Simulation summary

zircon-type thulium orthophosphate by LAK => K_0 164 GPa [experiment: bulk modulus 135 GPa (zircon, high-pressure powder XRD)]
perovskite potassium magnesium trifluoride by r2SCAN, Reuss's bound at 300 K => K_0 72 GPa [experiment: bulk modulus 75.11 GPa (perovskite, single crystal, 293 K, adiabatic, ultrasonic pulse)]